r²SCAN run on EuRe2Os2B4 [P-4] finished: highest magnetic moment on any atom = 6.62 μ_B, net magnetization = 0.70 T, magnitude of the spin polarisation of the Fermi-level density of states = 23 %, magnetic energy difference ΔE = E_other − E_FM (lowest-energy other order) = 2 meV per magnetic atom
r²SCAN run on NaCuTi2O6 [Cmmm] finished: mean atomic volume = 10.7 A^3/atom
r²SCAN+U run on Li2NiF5 [P2/m] finished: highest magnetic moment on any atom = 0.91 μ_B, net magnetization = 0.00 T, magnetic energy difference ΔE = E_other − E_FM (lowest-energy other order) = -50 meV per magnetic atom
r²SCAN+U fit to orders, Monte Carlo run on cubic cesium manganese trifluoride [Pm-3m] finished: Néel point from a spin-model fit to magnetic orders = 56 K [measured: CsMnF3 (P63/mmc): Néel temperature = 53.5 K]
GGA-PBE run on Ni5Ta2S10 [P2/m] finished: highest magnetic moment on any atom = 0.56 μ_B, net magnetization = 0.00 T, magnitude of the spin polarisation of the Fermi-level density of states = 0.0 %, magnetic energy difference ΔE = E_other − E_FM (lowest-energy other order) = -9 meV per magnetic atom
r²SCAN+rVV10 run on Rb2Pd3Se4 [Fddd] finished: mean atomic volume = 26.2 A^3/atom
r²SCAN run on NbGaSi [C2/c] finished: bulk elastic modulus = 159 GPa
GGA-PBE run on Cs3K3Pd2Pt [P-62m] finished: density ρ = 4.28 g/cm³, energy above the convex hull of competing phases = 76 meV/atom, cohesive energy = 1.93 eV atom⁻¹
GGA-PBE run on perovskite mercury titanate [R-3c] finished: mean atomic volume = 11.8 A^3/atom
r²SCAN run on Cs2KOsO6 [P4mm] finished: highest magnetic moment on any atom = 0.91 μ_B, net magnetization = 0.06 T
r²SCAN+U run on Cs3FeO4 [P212121] (remark: the magnetic order is undecided) finished: net magnetic moment μ = 0.38 μB per atom
r²SCAN run on Ca4Pt5Au3 [P2/m] finished: ΔE_f = -0.89 eV atom⁻¹
r²SCAN run on orthorhombic dicalcium silicide finished: density ρ = 2.17 g/cm³, cohesive energy = 3.49 eV atom⁻¹ [measured: density = 2.12 g/cm³ (X-ray density)]
r²SCAN run on Pa3Sb4 [I-43d] (remark: the magnetic order is undecided) finished: net magnetic moment μ = 0.43 μB per atom
HSE run on Y6Se11 [Pm] finished: theoretical E_g (direct) = 1.40 eV
r²SCAN run on Eu3Cu2P2N [R-3m] finished: highest magnetic moment on any atom = 6.73 μ_B, net magnetization = 1.57 T, magnitude of the spin polarisation of the Fermi-level density of states = 91 %, magnetic energy difference ΔE = E_other − E_FM (lowest-energy other order) = 16 meV per magnetic atom